Simulation summary

According to MACE-MPA-0 (machine-learned potential), MgCd₄ZnS₆ (Pm) has a cell volume per atom of 24.6 A^3/atom.
At the DFT (PBEsol) level, γ′-TaCo₃ shows a cell volume per atom of 11.5 A^3/atom. In the lab, it shows a volume of 12.36 Å³/atom (diffraction).
According to SevenNet-l3i5+D3(BJ) (machine-learned potential), rutile-type ZrO₂ has a cell volume per atom of 13.1 A^3/atom. Experiment gives ZrO2 (P21/c) a volume of 11.88 Å³/atom (diffraction).
According to r2SCAN meta-GGA, Ca₃La₃CdPb (R3̄m) has a cell volume per atom of 33.0 A^3/atom.
At the MACE-MPA-0 (machine-learned potential) level, Li₂SbNbO₆ (R3̄) shows a cell volume per atom of 11.0 A^3/atom.
According to SevenNet-l3i5 (machine-learned potential), Pb₄SnSe₅ (R3̄m) has a cell volume per atom of 29.6 A^3/atom.
According to PET-MAD-S 1.6 (machine-learned potential), Cd3Zn2Se4Te (Cm) has a cell volume per atom of 27.4 A^3/atom.
At the DFT (PBE) level, Pb₂OFCl (Cmme) shows a cell volume per atom of 21.8 A^3/atom. Experimentally, it has a volume of 20.55 Å³/atom (diffraction).
At the PET-OMat-S (machine-learned potential) level, ordered Mg₂Si₀.₅Ge₀.₅ (R3̄m) shows a cell volume per atom of 21.7 A^3/atom.
According to r2SCAN+rVV10, SnPb₃O₄ (I4mm) has a cell volume per atom of 19.0 A^3/atom.
At the r2SCAN meta-GGA level, CsCl-type LiAg (Pm3̄m) shows a cell volume per atom of 15.5 A^3/atom. Experiment gives it a volume of 15.90 Å³/atom (diffraction).
According to PET-OMat-S (machine-learned potential), VReSi₄ (C2/m) has a cell volume per atom of 12.9 A^3/atom.
At the DFT (PBEsol) level, Si3GeC2 (Cm) shows a cell volume per atom of 13.3 A^3/atom.
According to SevenNet-l3i5+D3(BJ) (machine-learned potential), monoclinic HfO₂ (P2₁/c) has a cell volume per atom of 11.5 A^3/atom. Experiment gives HfO2 (P21/c) a volume of 11.53 Å³/atom (diffraction).
At the SevenNet-l3i5 (machine-learned potential) level, ordered In₀.₅Ga₀.₅Te (P2/m) shows a cell volume per atom of 29.0 A^3/atom.
At the SevenNet-l3i5 (machine-learned potential) level, Hf₆ZrTiN₈ (Cm) shows a cell volume per atom of 11.6 A^3/atom.
At the SevenNet-0 (machine-learned potential) level, LaYP₂O₈ (I4̄m2) shows a cell volume per atom of 13.2 A^3/atom.
At the DFT (PBEsol) level, Hf₂Ge (I4/mcm) shows a cell volume per atom of 18.7 A^3/atom.
According to SevenNet-l3i5+D3(BJ) (machine-learned potential), roquesite (CuInS₂) has a cell volume per atom of 20.9 A^3/atom. In experiments on it, the volume is 21.04 Å³/atom (diffraction).
At the PBEsol+D3 level, ordered K₀.₅Na₀.₅H (P4/mmm) shows a cell volume per atom of 17.9 A^3/atom.
According to SevenNet-l3i5+D3(BJ) (machine-learned potential), HfSSe (P3̄m1) has a cell volume per atom of 23.0 A^3/atom.
At the SevenNet-l3i5 (machine-learned potential) level, Li2Ga2Se3S (Cm) shows a cell volume per atom of 23.2 A^3/atom.
At the PET-OMat-S (machine-learned potential) level, K₂WBr₃Cl₃ (Fmm2) shows a cell volume per atom of 31.2 A^3/atom.
At the rigid-ion Morse (force field) level, MgZnO2 (Pmn21) shows a cell volume per atom of 11.8 A^3/atom.
According to SevenNet-0 (machine-learned potential), PbSnOF₂ (Pmmn) has a cell volume per atom of 19.2 A^3/atom.
According to PET-OMat-S (machine-learned potential), B20 CoSi (P2₁3) has a cell volume per atom of 10.9 A^3/atom.
According to GFN1-xTB (tight binding), SiC (Iba2) has a cell volume per atom of 10.8 A^3/atom. As measured, SiC (51-layer polytype, R3m) has a volume of 10.34 Å³/atom (diffraction).
According to PBE+D3(BJ), NbSTe (R3m) has a cell volume per atom of 21.9 A^3/atom.
At the DFT (PBEsol) level, MnFeNi₂ (Pmmm) (remark: not the ground state) shows a cell volume per atom of 10.6 A^3/atom.
At the PBE+D3(BJ) level, AuHg₃S₂ (Pmma) shows a cell volume per atom of 23.7 A^3/atom.
At the DFT (PBE) level, TiVSi₄ (Amm2) shows a cell volume per atom of 13.8 A^3/atom.
According to r2SCAN meta-GGA, ScLaBiFeO₆ (R3) (remark: not the ground state) has a cell volume per atom of 12.9 A^3/atom.